At the HSE06 hybrid DFT level, AgSbSn₂ (P4/mmm, tetragonal) shows an atomic volume of 24.7 Å3/atom.
According to r2SCAN meta-GGA, SnZn3Se4 (R3m) has an atomic volume of 25.7 Å3/atom.
When MgCu2SiSe4 (Pmn21) is measured, the volume is 21.98 Å³/atom (293 K, diffraction). At the r2SCAN meta-GGA level, wurtzite-stannite MgCu₂SiSe₄ shows an atomic volume of 22.0 Å3/atom.
According to PET-OMat-S (machine-learned potential), LiAgHgSiSe3Te (P1) has an atomic volume of 27.1 Å3/atom.
According to MACE-MPA-0 (machine-learned potential), ZnTlAs₃O₆ (R3, rhombohedral) has an atomic volume of 19.0 Å3/atom.
At the r2SCAN meta-GGA level, Ir2CuZn (C2/m) shows an atomic volume of 13.5 Å3/atom.
At the r²SCAN+rVV10 level, Pb₄SnSTe₄ (R3̄m, rhombohedral) ((101̄0) plane strained biaxially by +2%) shows an atomic volume of 32.6 Å3/atom.
According to r2SCAN meta-GGA, Hf₂Zr₂O (P3̄m1, trigonal) has an atomic volume of 18.7 Å3/atom.